formula, symmetry, case, experiment, method, remark, result
Cd₅TeSe₄, P3m1, sulfur interstitial defect (Sᵢ), -, "the study of a defect (r²SCAN+rVV10, against HSE06's band edges)", -, defect formation enthalpy at mid-gap EF under the growth conditions most favourable to the defect 1.84 eV; interstitial E_f at EF = Eg/2 (elemental chemical potential) 1.31 eV
Ta₃AlC, Cmcm, (130) surface plane, -, r2SCAN meta-GGA, -, F adsorption energy (r2SCAN) -1.948 eV
InAlSb2, I-42d, -, -, r²SCAN+rVV10, -, net spin moment 0.00 μ_B/atom
ZnAlAsSe, R3m, -, -, r²SCAN+rVV10, -, crystal density 4.54 g/cm^3; ΔE vs. competing phases 0 meV/atom; cohesive energy 3.51 eV/atom
Zr₂V₃Ni, P6₃/mmc, -, -, r2SCAN meta-GGA, -, compression modulus 136 GPa
CuAuInGaTe₄, I4̄, -, -, HSE06+D3, -, mean atomic volume 28.8 A^3/atom
SnGe₃O₈, Immm, -, -, HSE06 hybrid DFT, -, ΔHf -1.65 eV/atom
Ca₂NI, P6₃/mmc, -, -, HSE06 hybrid DFT, -, mean atomic volume 22.7 A^3/atom
Sb3Te2S2, C2/m, (10-1) surface, -, r²SCAN+rVV10, -, work function Φ 4.29 eV
Zn₃BeTe₄, P4̄3m, -, -, HSE06 hybrid DFT, -, theoretical Eg 2.72 eV
CaNi, Cmcm, -, -, r2SCAN meta-GGA, -, mean atomic volume 21.8 A^3/atom
PaP, Fm-3m, -, -, r2SCAN meta-GGA, -, net spin moment 0.00 μ_B/atom
Pt₂Au₁₃, P1̄, (113̄) surface plane, -, r2SCAN meta-GGA, -, surface energy σ 1.00 J/m^2
C40 TaGe₂, -, (101̄1) surface plane, -, DFT (PBEsol), -, surface energy σ 1.64 J/m^2
AgZnAl₂, R3̄m, (101̄4) surface plane, -, r2SCAN meta-GGA, -, surface energy σ 0.64 J/m^2
ZrGeTe, P4/nmm, -, -, DFT (PBEsol), -, modulus of elasticity in shear 64 GPa; elastic modulus 159 GPa
HfZrO₄, P2₁, (111) surface plane, -, r²SCAN+rVV10, may be polar, surface energy σ 1.84 J/m^2
Y2GaSi, Amm2, -, -, r2SCAN meta-GGA, -, mean atomic volume 22.8 A^3/atom
La₃Sc, Pm3̄m, -, -, r²SCAN+rVV10, -, ΔHf 0.05 eV/atom
FeNi₅Al₂, Pbam, (201) surface plane, -, r2SCAN meta-GGA, -, work function Φ 4.85 eV
Sr₇Mo₄O₁₉, C2/m, -, -, r2SCAN meta-GGA, -, mean atomic volume 13.2 A^3/atom
ZnIn₂SnO₆, R3, -, -, r2SCAN meta-GGA, -, mean atomic volume 12.1 A^3/atom
ThSi2-type YSi2, I41/amd, -, YSi2 (P6/mmm): volume 17.71 Å³/atom (diffraction), r2SCAN meta-GGA, -, mean atomic volume 19.2 A^3/atom
Lu17Al6TaO36, P1, -, -, r2SCAN meta-GGA, the magnetic order is undecided, net spin moment 0.03 μ_B/atom
La₃AuCl₃, I4₁32, -, -, r²SCAN+rVV10, -, mean atomic volume 30.7 A^3/atom
Hf₂Sb₃Te, Pnnm, (100) surface plane, -, r²SCAN+rVV10, -, surface energy σ 0.84 J/m^2
FeTi₁₆Sn₃O₄₀, P1, -, -, HSEsol, -, ΔHf -2.93 eV/atom
Fe₃Se₄S₂, Pm, -, -, r2SCAN meta-GGA, -, compression modulus 132 GPa
Pr2PdO4, Cmce, -, -, r²SCANh, 4f moments left out, net spin moment 0.00 μ_B/atom
NaTi(CO₃)(PO₄), P2₁, -, -, "derived from HSE06, and from the study of self-trapping (r²SCAN+rVV10, with the carrier's self-interaction removed), with any spin-orbit correction", -, "theoretical energy gap, corrected for any spin-orbit coupling, minus the depth of the self-trapped hole (STH) state measured from the VBM 1.97 eV"
Ba2CdAs2, Ibam, -, -, r²SCAN+rVV10, -, net spin moment 0.00 μ_B/atom
CdGeO3 ilmenite, R-3, -, -, r2SCAN meta-GGA, -, ΔHf -1.63 eV/atom